crystal & space group & case & theory & remark & result & measured \\
\hline
Hg1 Te3 Zn2 & P6$_3$mc, no. 186 & - & PBEsol & - & mean atomic volume 30.0 Å3/atom & - \\
ZnAl$_2$O$_4$ spinel & Fd$\bar{3}$m, no. 227 & uniaxially strained by -0.8% along [001] & rigid-ion Morse (force field) & - & mean atomic volume 9.3 Å3/atom & unstrained ZnAl2O4 (Fd-3m): volume 9.44 Å³/atom (diffraction) \\
Nb$_2$AlC MAX phase & - & (11$\bar{2}$0) biaxial strain, ε = -1% & PBE & - & density of electronic states g(E) within roughly 0.2 eV on either side of the Fermi level 0.388 states/eV per atom & - \\
Bi2 Se1 Te2 & - & freestanding sheet & PBE+D3(BJ) & doubtful & CBM depth below vacuum 4.74 eV & - \\